Calculated properties

## hexagonal LaPdPb (space group P6̄m2)
PBEsol results
cell volume per atom: 24.9 A^3/atom

## B19 TiAu, +1.5% uniaxial strain along [010]
r2SCAN results
cell volume per atom: 17.0 A^3/atom
measured: unstrained TiAu (Pm-3m): volume = 17.23 Å³/atom (diffraction)